DFT results

Co2Cu5 in C2/m, (100) surface, 8.2 Å film by r²SCAN -> γ_surf 1.96 J/m2
triclinic Al2HgSeTe3 in P1, neutral antisite Se on the Te sublattice (Se_Te) (site 1 of 3), 35-atom cell, chemical potentials of the pure elements by revTPSS (remark: doubtful: it includes the strain energy of another functional's geometry) -> defect formation enthalpy ΔH_f -0.52 eV
tetragonal Ni2SbZr2 in P4/mbm by GGA-PBEsol -> formation enthalpy -0.62 eV per atom
cubic VW in Fd-3m, (111) surface, 14.1-Å-thick slab by HSE -> DOS near E_F (about ±0.2 eV) 0.656 states/eV per atom
tetragonal Al2Cu4ScZn in P4/mmm, substitutional Cd on the Al site (Cd_Al) (8-fold site), 1/8 substitution by LDA -> DOS near E_F (about ±0.4 eV) 0.375 states/eV per atom
monoclinic tantalum tetratelluride in C2/c, substitutional Ir on the Ta site (Ir_Ta), 1/6 substitution by GGA-PBEsol (remark: doubtful) -> substitutional energy 2.70 eV
zinc tetracyanoborate, neutral missing C atom (V_C) (site 1 of 2) in a sheet, supercell size: 19 atoms by GAM (remark: doubtful) -> CBM depth below vacuum 5.55 eV
tetragonal InTa3 in P4/mmm by r2SCAN+rVV10+SOC -> DOS near E_F (about ±0.4 eV) 0.561 states/eV per atom
orthorhombic LaO6SrTi2 in Pmn21, neutral antisite Sr on the La sublattice (Sr_La), supercell size: 40 atoms by GGA-PBEsol -> DOS near E_F (about ±0.4 eV) 0.240 states/eV per atom
orthorhombic Cr3Nb6VZr2 in Cmmm by r²SCAN -> compression modulus 159 GPa
orthorhombic gallium orthoarsenate in C2221 by MACE-MPA-0+D3(BJ) (machine-learned potential) -> cell volume per atom 15.5 Å³/atom; vs measured: GaAsO4 (P3121): volume = 13.63 Å³/atom (293 K, diffraction)
Zn3As2O8 in P-1 by DD-r2SCANH -> onset of the high-absorption region (α ≥ 10/μm) 6.785 eV, optical reflectance for 589 nm light 6.918 %, real part of the complex refractive index at 589 nm 1.714, extinction coefficient at 589 nm 0.000, real part of the complex refractive index at 193 nm 2.004, extinction coefficient at 193 nm 0.097
LiVSe2 in R3m, (11-20) surface, 10.1 Å film by GGA-PBEsol -> CBM depth below vacuum 4.32 eV
orthorhombic Co5Fe2Ge in Pbam, (100) surface, 4.9-Å-thick slab by HSE -> calculated VBM–CBM gap 0.00 eV
orthorhombic AuCa4N2Sn in Amm2, (110) surface, 7.1-Å-thick slab by MACE-MPA-0 (machine-learned potential) -> γ_surf 0.92 J/m2
rhombohedral AlBiO3, substitutional Ti on the Bi site (Ti_Bi), 1/8 substitution by mBJ -> total magnetic moment per cell 1 Bohr magnetons, maximum atom-resolved spin moment 0.885 Bohr magnetons
HfTa4Si3 in I4/mcm, (101) surface, 11.3 Å film by WC -> DOS near E_F (about ±0.2 eV) 0.661 states/eV per atom
orthorhombic AuBiInPd5 in Immm by GGA-PBEsol -> E_mix (ref. Pd5AuIn2 and Pd5AuBi2, both I4/mmm) -15.96 meV atom⁻¹
HfSe4Ti, 2D sheet by HSE -> E_vac − E_VBM 5.76 eV
stishovite (silicon dioxide) in P42/mnm, substitutional Na on the Si site (Na_Si), 1/16 substitution by r²SCAN (remark: doubtful: the moment doesn't fit the electron count, so bands are partly filled on this k-mesh) -> total magnetic moment per cell 2.31 Bohr magnetons, maximum atom-resolved spin moment 0.276 Bohr magnetons
orthorhombic HfMoO4 in Cmmm, (100) surface, 10.0-Å-thick slab by PET-OMat-S (machine-learned potential) -> γ_surf 1.17 J/m2
monoclinic CaCs2S2Se2Zn2 in C2/m by PET-OMAD-S+D3(BJ) (machine-learned potential) -> cell volume per atom 25.4 Å³/atom
CrB-type yttrium monosilicide, (001) surface, 22.8-Å-thick slab by MACE-MPA-0 (machine-learned potential) -> γ_surf 1.31 J/m2
monoclinic BiCsN in C2/m by vdW-DF3-opt2 -> calculated VBM–CBM gap 0.00 eV